Formula; Symmetry; Case; Functional; Remark; Result; experiment
Nb3Ru4Ag; I4/mmm; -; PET-OMat-S (machine-learned potential); -; "G_VRH 68.50 GPa; VRH-averaged elastic modulus E 185.4 GPa; elastic tensor component C11 334.6 GPa; elastic tensor component C12 137.7 GPa; elastic tensor component C13 169.4 GPa; elastic tensor component C33 275.3 GPa"; -
TiZrBi; P4/nmm; on the lattice of ScZrBi; PET-OMat-S (machine-learned potential); -; "G_VRH 18.85 GPa; VRH-averaged elastic modulus E 49.96 GPa; elastic tensor component C11 67.71 GPa; elastic tensor component C12 59.90 GPa; elastic tensor component C13 21.34 GPa; elastic tensor component C33 90.06 GPa"; -
Sr5Cd; P4/mmm; -; SevenNet-0 (machine-learned potential); -; "G_VRH 7.92 GPa; VRH-averaged elastic modulus E 20.15 GPa; elastic tensor component C11 28.51 GPa; elastic tensor component C12 5.27 GPa; elastic tensor component C13 10.53 GPa; elastic tensor component C33 23.28 GPa"; -
LaPtAl; C2/m; on the lattice of LaNiAl; MACE-MPA-0 (machine-learned potential); -; "G_VRH 23.42 GPa; VRH-averaged elastic modulus E 65.54 GPa; isotropic Poisson ratio (VRH) 0.399; longitudinal acoustic velocity (polycrystalline average) 3.843 km/s; aggregate shear-wave velocity V_S 1.573 km/s; θ_D from elastic constants 191.8 K"; -
LaAlO3; P2_1/m; -; GAM; -; "G_VRH 53.45 GPa; VRH-averaged elastic modulus E 137.4 GPa; isotropic Poisson ratio (VRH) 0.286; longitudinal acoustic velocity (polycrystalline average) 6.039 km/s; aggregate shear-wave velocity V_S 3.308 km/s; θ_D from elastic constants 449.9 K"; -
Zr12Al5GaN6; P-62m; -; PET-OMat-S (machine-learned potential); -; "G_VRH 81.89 GPa; VRH-averaged elastic modulus E 202.5 GPa; elastic tensor component C11 232.8 GPa; elastic tensor component C12 78.53 GPa; elastic tensor component C13 79.64 GPa; elastic tensor component C33 212.9 GPa"; -
Co4MnVS8; R3m; -; PET-OMat-S (machine-learned potential); -; "G_VRH 46.41 GPa; VRH-averaged elastic modulus E 119.6 GPa; elastic tensor component C11 162.2 GPa; elastic tensor component C12 64.60 GPa; elastic tensor component C13 57.93 GPa; elastic tensor component C33 163.4 GPa"; -
ordered Mg0.25Cd0.25Hg0.5S; R3m; -; PET-MAD-S 1.6+D3(BJ) (machine-learned potential); -; "G_VRH 13.54 GPa; VRH-averaged elastic modulus E 37.71 GPa; elastic tensor component C11 81.68 GPa; elastic tensor component C12 50.20 GPa; elastic tensor component C13 44.00 GPa; elastic tensor component C33 89.16 GPa"; -
SrBaAs; I4/mmm; -; PET-OMat-S (machine-learned potential); -; "G_VRH 18.56 GPa; VRH-averaged elastic modulus E 44.77 GPa; elastic tensor component C11 46.77 GPa; elastic tensor component C12 0.87 GPa; elastic tensor component C13 17.28 GPa; elastic tensor component C33 83.29 GPa"; -
ordered ZrI2.5Cl0.5; Amm2; -; PET-OMat-S+D3(BJ) (machine-learned potential); -; "G_VRH 8.37 GPa; VRH-averaged elastic modulus E 20.89 GPa; isotropic Poisson ratio (VRH) 0.248"; -
TaTi3C4; Pm-3m; -; PET-MAD-S 1.6 (machine-learned potential); -; "G_VRH 176.4 GPa; VRH-averaged elastic modulus E 427.4 GPa; elastic tensor component C11 539.5 GPa; elastic tensor component C12 100.1 GPa; elastic tensor component C44 152.3 GPa; isotropic Poisson ratio (VRH) 0.211"; -
YPt2Zn3; P6/mmm; -; PET-OMat-S (machine-learned potential); -; "G_VRH 47.10 GPa; VRH-averaged elastic modulus E 124.7 GPa; elastic tensor component C11 171.9 GPa; elastic tensor component C12 83.72 GPa; elastic tensor component C13 83.03 GPa; elastic tensor component C33 227.3 GPa"; -
TiBi2Sb; Cmc2_1; on the lattice of HfBi2Sb; MACE-MPA-0 (machine-learned potential); -; "G_VRH 21.04 GPa; VRH-averaged elastic modulus E 55.37 GPa; isotropic Poisson ratio (VRH) 0.316; longitudinal acoustic velocity (polycrystalline average) 2.926 km/s; aggregate shear-wave velocity V_S 1.518 km/s; θ_D from elastic constants 169.2 K"; -
Fr3CuAg2Bi2; P-1; P-1 order with 33% unlike pairs; PET-MAD-S 1.6 (machine-learned potential); -; "G_VRH 5.92 GPa; VRH-averaged elastic modulus E 16.01 GPa; highest Gamma-point phonon wavenumber of the calculated cell 216.4 cm⁻¹; energy difference ΔE with respect to the C2/m arrangement having 67% dissimilar-atom pairs 0.278 meV atom⁻¹; isotropic Poisson ratio (VRH) 0.353; longitudinal acoustic velocity (polycrystalline average) 1.894 km/s"; -
Nb4Pb3; I4/mmm; -; PET-OMat-S (machine-learned potential); -; "G_VRH 24.43 GPa; VRH-averaged elastic modulus E 65.47 GPa; elastic tensor component C11 157.3 GPa; elastic tensor component C12 103.2 GPa; elastic tensor component C13 52.06 GPa; elastic tensor component C33 49.95 GPa"; -
Mn2Fe3Ni5; P4/mmm; -; MACE-MPA-0 (machine-learned potential); -; "G_VRH 77.72 GPa; VRH-averaged elastic modulus E 195.9 GPa; elastic tensor component C11 236.0 GPa; elastic tensor component C12 25.90 GPa; elastic tensor component C13 122.4 GPa; elastic tensor component C33 261.8 GPa"; -
Ni2Co3Cu3Al2; Pm; -; EAM (force field); -; "G_VRH 41.76 GPa; VRH-averaged elastic modulus E 109.6 GPa; isotropic Poisson ratio (VRH) 0.312; longitudinal acoustic velocity (polycrystalline average) 4.563 km/s; aggregate shear-wave velocity V_S 2.384 km/s; θ_D from elastic constants 345.2 K"; -
MgAl2Te4; Ama2; on the lattice of MgGa2Te4; PBEsol; -; "G_VRH 14.66 GPa; VRH-averaged elastic modulus E 37.82 GPa; isotropic Poisson ratio (VRH) 0.290; longitudinal acoustic velocity (polycrystalline average) 3.345 km/s; aggregate shear-wave velocity V_S 1.820 km/s"; -
Ti2MnFePd2Al2; P-4m2; -; MACE-MPA-0 (machine-learned potential); -; "G_VRH 60.56 GPa; VRH-averaged elastic modulus E 158.0 GPa; elastic tensor component C11 232.0 GPa; elastic tensor component C12 70.62 GPa; elastic tensor component C13 107.6 GPa; elastic tensor component C33 176.3 GPa"; -
Tl2Te; P-3m1; -; LDA; -; "G_VRH 13.53 GPa; VRH-averaged elastic modulus E 35.08 GPa; elastic tensor component C11 53.50 GPa; elastic tensor component C12 18.27 GPa; elastic tensor component C13 23.95 GPa; elastic tensor component C33 29.06 GPa"; -
B3AlP4; Amm2; -; PET-OMat-S (machine-learned potential); -; "G_VRH 89.04 GPa; VRH-averaged elastic modulus E 215.1 GPa; isotropic Poisson ratio (VRH) 0.208; Vickers hardness (empirical model) 13.45 GPa; longitudinal acoustic velocity (polycrystalline average) 9.427 km/s; aggregate shear-wave velocity V_S 5.727 km/s"; -
WCrMn; Imma; -; PET-OMat-S (machine-learned potential); -; "G_VRH 74.18 GPa; VRH-averaged elastic modulus E 202.0 GPa; isotropic Poisson ratio (VRH) 0.362; longitudinal acoustic velocity (polycrystalline average) 5.212 km/s; aggregate shear-wave velocity V_S 2.426 km/s; θ_D from elastic constants 348.0 K"; -
NbRuN; P4/nmm; -; MACE-MPA-0 (machine-learned potential); -; "G_VRH 89.78 GPa; VRH-averaged elastic modulus E 243.4 GPa; elastic tensor component C11 395.7 GPa; elastic tensor component C12 223.4 GPa; elastic tensor component C13 243.1 GPa; elastic tensor component C33 328.8 GPa"; -
BaSrPb; P4/nmm; on the lattice of BaCaPb; PET-OMat-S (machine-learned potential); -; "G_VRH 13.65 GPa; VRH-averaged elastic modulus E 35.29 GPa; elastic tensor component C11 47.83 GPa; elastic tensor component C12 13.67 GPa; elastic tensor component C13 20.23 GPa; elastic tensor component C33 53.77 GPa"; -
Rh5Mn; P4/mmm; -; SevenNet-0 (machine-learned potential); doubtful: it relaxed to a cell whose proportions differ from the given one's by over 8%; "G_VRH 67.00 GPa; VRH-averaged elastic modulus E 181.0 GPa; elastic tensor component C11 276.2 GPa; elastic tensor component C12 122.6 GPa; elastic tensor component C13 199.9 GPa; elastic tensor component C33 239.5 GPa"; -
Ta2Mo2AgCu3; P4mm; -; PET-OMat-S (machine-learned potential); -; "G_VRH 51.82 GPa; VRH-averaged elastic modulus E 140.3 GPa; elastic tensor component C11 217.3 GPa; elastic tensor component C12 177.2 GPa; elastic tensor component C13 97.10 GPa; elastic tensor component C33 262.5 GPa"; -
BaAg2GeS4; I222; -; r2SCAN; -; "G_VRH 18.06 GPa; VRH-averaged elastic modulus E 47.42 GPa; isotropic Poisson ratio (VRH) 0.313; longitudinal acoustic velocity (polycrystalline average) 3.711 km/s; aggregate shear-wave velocity V_S 1.937 km/s"; -
V4C2AsSe; P-6m2; -; MACE-MPA-0 (machine-learned potential); -; "G_VRH 95.90 GPa; VRH-averaged elastic modulus E 239.2 GPa; elastic tensor component C11 286.4 GPa; elastic tensor component C12 69.73 GPa; elastic tensor component C13 117.6 GPa; elastic tensor component C33 235.0 GPa"; -
Ca8BiPTe4Br2; C222; -; PET-OMat-S (machine-learned potential); -; "G_VRH 22.13 GPa; VRH-averaged elastic modulus E 54.86 GPa; isotropic Poisson ratio (VRH) 0.239; longitudinal acoustic velocity (polycrystalline average) 3.975 km/s; aggregate shear-wave velocity V_S 2.326 km/s; θ_D from elastic constants 243.9 K"; -
Ti5CoSi2; P-4m2; -; PET-OMat-S (machine-learned potential); -; "G_VRH 51.21 GPa; VRH-averaged elastic modulus E 136.5 GPa; elastic tensor component C11 193.0 GPa; elastic tensor component C12 111.7 GPa; elastic tensor component C13 85.20 GPa; elastic tensor component C33 286.9 GPa"; -
PtBi2; C2/m; -; SevenNet-l3i5 (machine-learned potential); -; "G_VRH 10.14 GPa; VRH-averaged elastic modulus E 28.30 GPa; isotropic Poisson ratio (VRH) 0.395; longitudinal acoustic velocity (polycrystalline average) 2.142 km/s; aggregate shear-wave velocity V_S 0.891 km/s; θ_D from elastic constants 100.6 K"; PtBi2 (cubic beta phase, Pa-3): Debye temperature 199 K (single crystal, calorimetric, relaxation calorimetry)
AuGaSnSe4; I-4; -; MACE-MPA-0 (machine-learned potential); -; "G_VRH 13.44 GPa; VRH-averaged elastic modulus E 35.01 GPa; elastic tensor component C11 40.97 GPa; elastic tensor component C12 20.91 GPa; elastic tensor component C13 25.16 GPa; elastic tensor component C33 41.43 GPa"; -